{"formula": "CdSiP2 (cadmium silicon diphosphide)", "sg": "#122", "xc": "optB86b-vdW", "bulk modulus [GPa]": 79, "lab value": "bulk modulus 97 GPa (chalcopyrite)"}
{"formula": "KOH (caustic potash)", "sg": "#14", "xc": "PBE0", "formation energy [eV per atom]": -1.36, "lab value": "KOH (monoclinic, P21/m): formation enthalpy -424.7 kJ/mol (298.15 K)"}
{"formula": "spinel manganous ferrite", "sg": "#227", "xc": "PBE0", "calculated least direct gap [eV]": 2.37}
{"formula": "wurtzite cadmium(II) selenide", "sg": "#186", "xc": "vdW-DF-cx", "isotropic shear modulus [GPa]": 13.2, "isotropic Young's modulus [GPa]": 36.4, "isotropic Poisson's ratio": 0.380, "elastic constant C11 [GPa]": 68.8, "elastic constant C12 [GPa]": 44.2, "elastic constant C13 [GPa]": 37.3, "lab value": "shear modulus 15.3 GPa, Young's modulus 42 GPa, Poisson's ratio 0.37, C11 74.9 GPa (single crystal, 300 K), C12 45.2 GPa (hexagonal, single crystal, constant electric field), C13 39.3 GPa (single crystal, 298 K)"}
{"formula": "C14 ScFe2", "xc": "vdW-DF2", "formation energy [eV per atom]": -0.30}
{"formula": "Ba2ZnSi2O7", "sg": "C2/c", "xc": "RPBE", "electronic permittivity": 3.08}
{"formula": "alpha-cuprous azide", "xc": "r²SCAN+D4", "volume [Å³ per atom]": 11.7}
{"formula": "Be3Al2Si6O18 (beryllium aluminium silicate)", "sg": "#192", "xc": "B3LYP", "lattice constant a [Å]": 9.256, "lattice constant c [Å]": 9.221, "lab value": "a = 9.21, c = 9.17 Å (beryl, emerald variety)"}
{"formula": "Ba2BiFeS5", "sg": "#62", "xc": "PBE+U", "longitudinal speed of sound [km/s]": 3.35, "transverse speed of sound [km/s]": 1.91, "Debye temperature [K]": 207}
{"formula": "LuMnO3", "sg": "P63cm", "xc": "optB86b-vdW", "formation energy [eV per atom]": -2.83}
{"formula": "CuCd(SeO3)2", "sg": "#14", "xc": "rev-vdW-DF2", "remark": "in its own antiferromagnetic order", "net magnetic moment [μB per atom]": 0.00}
{"formula": "rutile tin(IV) oxide", "sg": "#136", "xc": "r²SCAN+rVV10", "highest phonon at Γ with LO-TO splitting [cm⁻¹]": 772}
{"formula": "double perovskite barium yttrium tantalate", "sg": "#225", "xc": "DFT (r2SCAN)", "electronic permittivity": 4.26}
{"formula": "rock-salt nickelous oxide", "xc": "BLYP", "bulk modulus [GPa]": 174, "lab value": "bulk modulus 199 GPa (bunsenite, isothermal, XRD compression)"}
{"formula": "ScNi", "sg": "Pm-3m", "xc": "PBE+D3", "volume [Å³ per atom]": 15.2, "lab value": "volume 15.94 Å³/atom (diffraction)"}
{"formula": "marcasite iron ditelluride", "xc": "RPBE", "formation energy [eV per atom]": -0.09, "lab value": "formation enthalpy -17.3 kcal/mol (ε, 298 K)"}
{"formula": "CuSe3Br", "sg": "#53", "xc": "optB88-vdW", "bulk modulus [GPa]": 23}
{"formula": "Ruddlesden-Popper Ba2ZrS4", "xc": "BEEF-vdW", "formation energy [eV per atom]": -2.00}
{"formula": "AgTe", "sg": "#62", "xc": "BLYP", "remark": "it relaxed far from the starting structure", "formation energy [eV per atom]": -0.09}
{"formula": "hexagonal perovskite Ba5Ta4O15", "xc": "hybrid DFT (HSE06)", "calculated band gap [eV]": 4.64, "lab value": "optical gap 3.97 eV (hexagonal layered perovskite, powder, 298 K, UV-vis diffuse reflectance)"}
{"formula": "MgZn2-type ScOs2", "xc": "vdW-DF2", "formation energy [eV per atom]": -0.47}
{"formula": "HoVO4 (holmium vanadate)", "sg": "#141", "xc": "r²SCAN+D3", "isotropic shear modulus [GPa]": 56.5, "isotropic Young's modulus [GPa]": 151, "isotropic Poisson's ratio": 0.334, "elastic constant C11 [GPa]": 278, "elastic constant C12 [GPa]": 54.7, "elastic constant C13 [GPa]": 93.4, "lab value": "C11 246.4 GPa"}
{"formula": "spinel cadmium iron oxide", "xc": "r²SCAN+rVV10", "spin moment of Fe [μB]": 3.90}
{"formula": "Heusler Ni2TiGa", "sg": "Fm-3m", "xc": "revPBE+D3", "net magnetic moment [μB per atom]": 0.00}